crystal; symmetry; system; theory; result; experiment
Ge5C3; P-4m2; -; r²SCAN; volume 15 Å³ per atom; -
Nb5Mn3; #123; -; SCAN+rVV10; volume 15 Å³ per atom; -
FeNiAs; P-62m; -; TM; "density of states within about 0.2 eV of the Fermi level 0.779 states/eV per atom; spin polarisation near the Fermi level -28.25 %; largest spin moment on one atom 1.954 μB"; -
FeCo4Pt; P6/mmm; +1.5% shear strain between [0001] and [11-20]; optB88-vdW; net magnetic moment 1.6 μB per atom; -
MoGaF6; #225; -; r²SCAN; formation energy -2.7 eV per atom; -
TiFePb2O6; #225; -; r²SCAN; "density of states within about 0.2 eV of the Fermi level 0.162 states/eV per atom; spin polarisation near the Fermi level 93.58 %; largest spin moment on one atom 3.434 μB"; -
InAl2N2As; #156; -; revTPSS; density of states within about 0.2 eV of the Fermi level 0.114 states/eV per atom; -
CsSn2Br5; #140; -; PBEsol+D3; calculated band gap 2.2 eV; optical gap 3.3 eV (powder, diffuse reflectance)